Calculations on Hf2TaNbC2N2 in #160 (1 + 1 superlattice) with PET-OMat-S (machine-learned potential) yield a heat of formation of -1.15 eV per atom.
Calculations on TiMoSSe2Te in #6 (1 + 1 superlattice) with r2SCAN+D3(BJ) yield a heat of formation of -0.87 eV per atom.
With PBEsol, we obtain for Ca2ScReO6 in #225 a heat of formation of -2.65 eV per atom.
Calculations on GaBPSb in P3m1 with PET-MAD-S 1.6 (machine-learned potential) yield a heat of formation of -0.11 eV per atom.
With MACE-MPA-0 (machine-learned potential), we obtain for Zr2GeSiO8 in I-4 a heat of formation of -2.94 eV per atom.
Calculations on TaNbW2C2N2 in #25 (3 + 3 superlattice) with r²SCAN yield a heat of formation of -0.76 eV per atom.
With PBE, we obtain for Ni4SiGe3 in #6 a heat of formation of -0.35 eV per atom.
Calculations on Cu2PdSn in #31 with PET-OMat-S (machine-learned potential) yield a heat of formation of -0.21 eV per atom.
Calculations on a freestanding sheet of ScGaS3 with LDA (remark: doubtful: it includes the strain energy of another functional's geometry) yield a heat of formation of -1.37 eV per atom.
Calculations on BAlAs2 in #156 with LDA yield a heat of formation of -0.01 eV per atom.
Calculations on cubic Laves phase ZrV2 with r²SCAN yield a heat of formation of 0.08 eV per atom.
With PBE, we obtain for MgZnCd2O4 in #115 (1 + 1 superlattice) (remark: doubtful: it includes the strain energy of another functional's geometry) a heat of formation of -1.48 eV per atom.
With LDA, we obtain for ZrClF in #194 a heat of formation of -2.08 eV per atom.
Calculations on Pt2NiPdGe4 in #6 (1 + 1 superlattice) with PET-OMat-S (machine-learned potential) yield a heat of formation of -0.41 eV per atom.
Calculations on NaBiSe2 in P3m1 with PBE yield a heat of formation of -0.61 eV per atom.
Calculations on MnNF in #65 with PBEsol yield a heat of formation of -0.86 eV per atom.
Calculations on HgZnSe2 in #186 with PET-OMat-S (machine-learned potential) yield a heat of formation of -0.42 eV per atom.
Calculations on InGaAl2O6 in #8 (1 + 1 superlattice) with r²SCAN (remark: doubtful: it includes the strain energy of another functional's geometry) yield a heat of formation of -2.61 eV per atom.
Calculations on LaYNi2C4 in #25 (1 + 1 superlattice) with PBE yield a heat of formation of -0.35 eV per atom.
With vdW-DF, we obtain for a sheet of MoSeTe a heat of formation of -0.28 eV per atom.
With PBE, we obtain for YAl2SiGe in P-3m1 (2 + 2 superlattice) (remark: doubtful: it includes the strain energy of another functional's geometry) a heat of formation of -0.40 eV per atom.
Calculations on Pb2FeSe2Te in P3m1 with PET-OMat-S (machine-learned potential) yield a heat of formation of -0.23 eV per atom.
With r²SCAN, we obtain for Heusler VFe2Al (remark: doubtful: it includes the strain energy of another functional's geometry) a heat of formation of -0.28 eV per atom.
As measured, CsCdBr3 (P63/mmc) has a formation enthalpy of -743 kJ/mol (powder, 298.1 K, solution calorimetry). Calculations on cubic perovskite CsCdBr3 with PBEsol+D3(BJ) (remark: doubtful: it includes the strain energy of another functional's geometry) yield a heat of formation of -1.49 eV per atom.